Simulation summary

1. ZrMoC<sub>2</sub> (P4/mmm), -0.75% biaxial strain parallel to (001): r²SCAN mean atomic volume 11.4 Å^3/atom
2. TaCuS<sub>2</sub> (P6<sub>3</sub>mc), +3% biaxial strain parallel to (0001): PBE mean atomic volume 17.1 Å^3/atom
3. Ga2AlN3 (P3m1), P3m1 order with 33% unlike pairs: PET-MAD-S 1.6 (machine-learned potential) mean atomic volume 11.1 Å^3/atom
4. ordered Si<sub>0.5</sub>Ge<sub>0.5</sub> (Pmma), +1.2% biaxial strain parallel to (100): Tersoff (force field) mean atomic volume 21.6 Å^3/atom
5. InGa<sub>2</sub>AlP<sub>4</sub> (Amm2), -3% biaxial strain parallel to (100): MACE-MPA-0 (machine-learned potential) mean atomic volume 21.5 Å^3/atom
6. TiTaN2 (P3m1), +2.4% biaxial strain in the (0001) plane: PET-MAD-S 1.6 (machine-learned potential) mean atomic volume 12.7 Å^3/atom
7. TaWC2 (Pmm2): MACE-MPA-0 (machine-learned potential) mean atomic volume 10.8 Å^3/atom
8. AgNaO (P4/mmm): PBEsol mean atomic volume 15.4 Å^3/atom; vs experimental value: AgNaO (I-4m2): volume 17.37 Å³/atom (diffraction)
9. CrFeCoSi (F-43m), pressurized to 20 GPa: LDA (remark: doubtful) mean atomic volume 9.8 Å^3/atom
10. Hg2Zn2SeTe3 (Pm), +1% biaxial strain in the (001) plane: PET-OMAD-S (machine-learned potential) mean atomic volume 30.0 Å^3/atom
11. MgHgZn2O4 (P3m1): PET-OMAD-S (machine-learned potential) mean atomic volume 13.0 Å^3/atom
12. Li<sub>3</sub>Si (Pm-3m): LAK mean atomic volume 15.2 Å^3/atom
13. BaPd<sub>2</sub>Bi<sub>2</sub> (P4/mmm): PET-OMat-S (machine-learned potential) mean atomic volume 28.0 Å^3/atom
14. Ru2Rh (Cmcm), -2.4% uniaxial strain along [100]: PBEsol mean atomic volume 13.2 Å^3/atom
15. Hg2TeS (R-3m): WC mean atomic volume 23.8 Å^3/atom
16. PdCoB2 (Pmn21): PBEsol mean atomic volume 8.9 Å^3/atom
17. TaSnSe<sub>4</sub> (P-3m1), +3% biaxial strain parallel to (0001): PBE+D3(BJ) mean atomic volume 24.3 Å^3/atom
18. NbSiC<sub>2</sub> (P3m1): PBEsol mean atomic volume 12.1 Å^3/atom
19. KRbSn2O3 (R-3m), +0.8% biaxial strain in the (0001) plane: PBE+D3(BJ) mean atomic volume 23.2 Å^3/atom
20. wurtzite InSb: MACE-MPA-0 (machine-learned potential) mean atomic volume 36.1 Å^3/atom; vs experimental value: InSb (F-43m): volume 33.85 Å³/atom (diffraction)
21. Au<sub>4</sub>NCl (I-4m2), pressurized to 16 GPa: PET-OMAD-S (machine-learned potential) mean atomic volume 15.9 Å^3/atom
22. LiIn (Pm-3m): r²SCAN mean atomic volume 18.9 Å^3/atom; vs experimental value: LiIn (Fd-3m): volume 19.53 Å³/atom (diffraction)
23. Si<sub>2</sub>GeO<sub>6</sub> (C222): PBEsol+D3 mean atomic volume 14.5 Å^3/atom
24. Cs<sub>2</sub>NiF<sub>5</sub> (C2/m): PBE+U mean atomic volume 19.4 Å^3/atom
25. hexagonal GeO<sub>2</sub>: LDA mean atomic volume 12.6 Å^3/atom; vs experimental value: volume 13.54 Å³/atom (298 K, diffraction)
26. AsB<sub>3</sub>O<sub>6</sub> (C2): PBEsol mean atomic volume 10.9 Å^3/atom
27. ScAlB<sub>2</sub>N<sub>4</sub> (Pm): PET-OMat-S (machine-learned potential) mean atomic volume 9.8 Å^3/atom
28. SiC (P3m1): PET-OMat-S (machine-learned potential) mean atomic volume 10.9 Å^3/atom; vs experimental value: SiC (R3m): volume 10.33 Å³/atom (diffraction)
29. Ga3AlP3As (R3m), -1.5% biaxial strain in the (11-20) plane: PBEsol mean atomic volume 20.3 Å^3/atom
30. ZrSi<sub>3</sub>Ge<sub>4</sub> (Cm): PBE mean atomic volume 19.0 Å^3/atom
31. TiV (P-6m2): PBEsol mean atomic volume 14.9 Å^3/atom
32. Li<sub>2</sub>BiSbS<sub>4</sub> (Pmma): PBE mean atomic volume 21.1 Å^3/atom